| Crystal | Space group | Functional | Cell volume per atom [A^3/atom] | observed |
|---|---|---|---|---|
| tetragonal Ti$_{5}$TaIr$_{2}$ | P-4m2 | r2SCAN meta-GGA | 15.8 | - |
| alpha-Na$_{2}$MgPb | - | r2SCAN meta-GGA | 28.5 | volume = 28.75 Å³/atom (293 K, diffraction) |
| monoclinic YScRh | P2$_{1}$/m | r2SCAN meta-GGA | 22.6 | - |
| cubic Rh$_{2}$PdSn | Fm-3m | r2SCAN meta-GGA | 15.5 | - |
| tetragonal Sc$_{5}$Mg$_{2}$Ir$_{2}$In | P4/mbm | r2SCAN meta-GGA | 22.2 | - |
| monoclinic MgPbAt$_{4}$ | C2/m | r2SCAN+rVV10 | 41.4 | - |
| rhombohedral Au$_{2}$SnBi | R-3m | r2SCAN meta-GGA | 24.2 | - |
| orthorhombic CaLaPt$_{2}$In$_{4}$ | Amm2 | r2SCAN meta-GGA | 23.3 | - |
| monoclinic NiSeO$_{2}$ | C2 | r2SCAN+U+rVV10 | 14.7 | - |
| monoclinic Li$_{2}$CeFeH$_{8}$ | P2/m | r2SCAN meta-GGA | 8.6 | - |
| cubic TiMnNiAl | F-43m | r2SCAN meta-GGA | 12.4 | - |
| orthorhombic ZnAlON | Pmc2$_{1}$ | r2SCAN meta-GGA | 11.1 | - |
| Ca8AgN4 | No. 87 | r2SCAN meta-GGA | 21.5 | - |
| monoclinic LiFe$_{2}$OF$_{5}$ | Pc | r2SCAN+U | 10.9 | - |
| Nb2Rh3In2 | R-3m | r2SCAN meta-GGA | 18.0 | - |
| monoclinic Tl$_{3}$La$_{2}$HoSe$_{6}$ | C2/m | r2SCAN+rVV10 | 30.5 | - |
| tetragonal YAgAu | I4mm | r2SCAN meta-GGA | 21.0 | - |
| tetragonal BaMg$_{4}$GeSi$_{2}$ | P4/mmm | r2SCAN meta-GGA | 23.0 | - |
| tetragonal Mg$_{2}$Ru$_{2}$Ge | P4/mbm | r2SCAN meta-GGA | 16.6 | - |
| Y3AlS | Pnma | r2SCAN+rVV10 | 25.2 | - |
| tetragonal Rh$_{2}$CrSn | P4/mmm | r2SCAN meta-GGA | 15.3 | - |
| CeFe9Si4 | No. 140 | r2SCAN meta-GGA | 13.2 | - |
| tetragonal Ti$_{2}$MnNiPt$_{2}$Ga$_{2}$ | P-4m2 | r2SCAN meta-GGA | 14.3 | - |
| monoclinic Rb$_{2}$WCl$_{6}$ | C2/m | r2SCAN+U+rVV10 | 27.2 | Rb2WCl6 (Fm-3m): volume = 27.42 Å³/atom (293 K, diffraction) |